Simulation summary

compound	space group	system	functional	remark	computed band gap [eV]	observed
Mn$_3$Cr$_8$Si$_5$	Pm$\bar{3}$m, no. 221	-	DFT-HSE06	-	0.0	-
ordered NaSe$_{0.5}$S$_{0.5}$	P6$_3$mc, no. 186	-	DFT-HSE06	-	1.9	-
SnSbSe$_3$	R$\bar{3}$, no. 148	-	r2SCAN+D3(BJ)	doubtful: the gap is so narrow that the bands may be crossed or inverted	0.1	-
Ni$_3$CuSn$_3$	Cm, no. 8	-	DFT-PBEsol	-	0.0	-
fergusonite DyNbO$_4$ (010)	-	10.9 Å thick film	DFT-HSE06	doubtful: the k-points may have missed a band edge, or a crossing of bands	5.0	DyNbO4 (C2/c): optical gap 4.93 eV (from a fit with excitons, not a Tauc plot, at room temperature, by diffuse reflectance, on a powder)
TaNb10	C2/m	(100) surface, 16.2 Å film	DFT-HSE06	-	0.0	-
Ti3Mn3Cr2	R-3m	-	DFT-PBEsol	-	0.0	-
Ag2CuSbSe4	I-42m	-	rev-vdW-DF2	-	0.0	-
CaInAs	P4/nmm, no. 129	-	DFT (LDA)	-	0.0	-
ScTi$_3$	Pmmn, no. 59	-	DFT-HSE06	-	0.0	-
Zr$_2$VFe$_3$ (10$\bar{1}$0)	P6$_3$/mmc, no. 194	4.3 Å thick film	DFT-r2SCAN	doubtful	0.0	-
δ-GaSe	P6$_3$mc, no. 186	2D form, thickness of 3 layers	DFT (LDA)	-	1.2	GaSe (P63mc): band gap 3.5 eV (film, 1 layer, 77 K, scanning tunnelling spectroscopy)
Fe4IrAl5	P4/mmm	-	HISS	-	0.0	-
Ga$_4$NAs$_2$Sb	Fmm2, no. 42	-	GLLB-SC	-	0.6	-
HfCo$_6$Ga$_5$ (010)	Cmmm, no. 65	18.3 Å thick film	HISS	-	0.0	-
Ba2GaSn6	Fm-3m	(110) surface, 7.2 Å film	DFT-PBEsol	-	0.0	-